First-principles data

Mg3NF3 in Pm-3m by G0W0 with the Bethe-Salpeter equation (from r2SCAN) -> calculated G0W0+BSE optical gap 6.44 eV, energy of the lowest-lying direct excitonic state at the G₀W₀+BSE level 6.44 eV, calculated E_b of the optical-gap exciton 0.67 eV
Mg(CH₅N₃)₆(BH₄)₂ in R3̄, rhombohedral by G0W0 with the Bethe-Salpeter equation (from r2SCAN) (remark: estimated for the indirect exciton, with the direct one at 6.59 eV) -> calculated G0W0+BSE optical gap 6.46 eV
Hf₃GeO₈ in I4̄2m, tetragonal by G0W0 with the Bethe-Salpeter equation (from r2SCAN) (remark: estimated for the indirect exciton, with the direct one at 6.39 eV) -> calculated G0W0+BSE optical gap 6.18 eV
CaMgS₂ in R3̄m, rhombohedral by G0W0 with the Bethe-Salpeter equation (from r2SCAN) (remark: estimated for the indirect exciton, with the direct one at 5.27 eV) -> calculated G0W0+BSE optical gap 4.53 eV
Rb₂Sn₃O₇ in P1̄, triclinic by G0W0 with the Bethe-Salpeter equation (from r2SCAN) -> calculated G0W0+BSE optical gap 4.06 eV, energy of the lowest-lying direct excitonic state at the G₀W₀+BSE level 4.08 eV, calculated E_b of the optical-gap exciton 0.64 eV
orthorhombic antiperovskite Ca₃GeO in Pnma, orthorhombic by G0W0 with the Wannier-Mott model (from r2SCAN) (remark: with the binding by the Wannier-Mott model) -> calculated G0W0+BSE optical gap 0.94 eV, energy of the lowest-lying direct excitonic state at the G₀W₀+BSE level 0.94 eV [expt.: Ca3GeO (Imma): band gap = 0.8 eV (powder, diffuse reflectance)]
Ga₄SnO₈ in C2/m, monoclinic by G0W0 with the Bethe-Salpeter equation (from r2SCAN) -> calculated G0W0+BSE optical gap 4.50 eV, energy of the lowest-lying direct excitonic state at the G₀W₀+BSE level 4.54 eV, calculated E_b of the optical-gap exciton 0.30 eV
Na₆O(SO₄)₂ in Fm3̄m, cubic by G0W0 with the Bethe-Salpeter equation (from r2SCAN) -> calculated G0W0+BSE optical gap 5.17 eV, energy of the lowest-lying direct excitonic state at the G₀W₀+BSE level 5.20 eV, calculated E_b of the optical-gap exciton 1.30 eV
rhombohedral lanthanum oxide fluoride in R3̄m, rhombohedral by G0W0 with the Bethe-Salpeter equation (from r2SCAN) -> calculated G0W0+BSE optical gap 6.18 eV, energy of the lowest-lying direct excitonic state at the G₀W₀+BSE level 6.18 eV, calculated E_b of the optical-gap exciton 0.92 eV
ZnGeTeO₆ in P312, trigonal by G0W0 with the Bethe-Salpeter equation (from r2SCAN) (remark: estimated for the indirect exciton, with the direct one at 4.46 eV) -> calculated G0W0+BSE optical gap 4.31 eV
Ba₂(CN₂)I₂ in C2/m, monoclinic by G0W0 with the Bethe-Salpeter equation (from r2SCAN) (remark: estimated for the indirect exciton, with the direct one at 4.77 eV) -> calculated G0W0+BSE optical gap 4.60 eV
Sr4CdO5 in I4/m by G0W0 with the Bethe-Salpeter equation (from r2SCAN) (remark: estimated for the indirect exciton, with the direct one at 3.98 eV) -> calculated G0W0+BSE optical gap 3.75 eV
MgSnO₃ (magnesium metastannate) in R3c, rhombohedral by G0W0 with the Bethe-Salpeter equation (from r2SCAN) (remark: estimated for the indirect exciton, with the direct one at 4.68 eV) -> calculated G0W0+BSE optical gap 4.56 eV [expt.: MgSnO3 (phase not stated): optical gap = 3.38 eV (film, direct allowed, spray-deposited from 1:1 Mg:Sn solution, annealed at 500 C, Tauc plot)]
calcite-type InBO3 in R-3c by G0W0 with the Bethe-Salpeter equation (from r2SCAN) (remark: estimated for the indirect exciton, with the direct one at 5.70 eV) -> calculated G0W0+BSE optical gap 5.22 eV [expt.: band gap = 5.3 eV (calcite type, powder)]
SrBi₂O₆ in P3̄1m, trigonal by G0W0 with the Bethe-Salpeter equation (from r2SCAN) (remark: estimated for the indirect exciton, with the direct one at 3.11 eV) -> calculated G0W0+BSE optical gap 2.91 eV [expt.: optical gap = 2.0 eV (diffuse reflectance)]
HfW₂O₈ (hafnium tungstate) in C2/c, monoclinic by G0W0 with the Bethe-Salpeter equation (from r2SCAN) -> calculated G0W0+BSE optical gap 4.63 eV, energy of the lowest-lying direct excitonic state at the G₀W₀+BSE level 4.65 eV, calculated E_b of the optical-gap exciton 1.06 eV